Simulation summary

SnS2 (stannic sulfide) (space group P4_2/nmc) was studied in r2SCAN+rVV10, where its volume equals 26 Å³/atom. Measurements on Cu3PS4 (Pmn21) find a volume of 17.52 Å³/atom (diffraction). Cu3PS4 (copper(I) tetrathiophosphate) (space group P6_3mc) was studied in r2SCAN meta-GGA, where its volume equals 17 Å³/atom. When Y2BaTe4 (Pnma) is measured, the volume is 34.95 Å³/atom (diffraction). Y2BaTe4 (space group Pnma) was studied in r2SCAN+rVV10, where its volume equals 35 Å³/atom. Within r2SCAN meta-GGA, RuNiP (space group P-62m) is found to have a volume of 12 Å³/atom. As measured, NbSi2 (P6222) has a volume of 14.60 Å³/atom (diffraction). C40 niobium disilicide was studied in r2SCAN meta-GGA, where its volume equals 15 Å³/atom. Within optB86b-vdW, Pb(AsF6)F3 (space group C2/c) is found to have a volume of 14 Å³/atom. NiGe2 (nickel digermanide) (space group Cmce) was studied in r2SCAN meta-GGA, where its volume equals 15 Å³/atom. In experiments on Lu6Ge4O17 (P2/c), the volume is 13.47 Å³/atom (diffraction). Within r2SCAN meta-GGA, Lu6Ge4O17 (space group P2/c) is found to have a volume of 14 Å³/atom.